lithium aluminum diselenide (I-42d), (110) slab, 10.3 Å thick film | DFT (r2SCAN) | calculated energy band gap 3.16 eV; vs experimental value: bulk LiAlSe2 (Pna21): band gap = 3.6 eV (powder, optical band gap)
InO8ScW2 (P-3m1) | DFT (r2SCAN) | median optical transition energy E_med 7.231 eV
Al12Mn (Im-3), Li_Mn, 1/4 substitution | rev-vdW-DF2 (remark: doubtful: it includes the strain energy of another functional's geometry) | substitutional energy 1.81 eV
Bi3Sr2 (Pnna), (001) slab, 9.9 Å thick film | r²SCAN+rVV10 (remark: doubtful: it includes the strain energy of another functional's geometry) | surface energy 0.77 J m⁻²
Br4Cs2I2Pd (I4/mmm) | DFT (PBEsol) | calculated widest gap in the density of states around EF 0.402 eV | calculated gap between the highest occupied and lowest unoccupied levels 0.402 eV
Hf2TaNbC4 (R-3m), neutral Hf vacancy, 32-atom cell | optB88-vdW | average DOS within approximately ±0.4 eV of the Fermi level 0.239 states/eV per atom
ordered LuSe0.75S0.25 (Pm-3m), neutral v_Lu (next to 6 Se), 32-atom cell, chemical potentials of the pure elements | BEEF-vdW (remark: doubtful: it includes the strain energy of another functional's geometry) | formation energy -1.13 eV
L12 Mn3Pt (Pm-3m) | WC | average DOS within approximately ±0.4 eV of the Fermi level 1.350 states/eV per atom | spin polarization around the Fermi energy -15.78 % | maximum local spin moment 3.567 Bohr magnetons; vs experimental value: ordered moment = 3 μB (Cu3Au type, for Mn, 77 K, atomically ordered)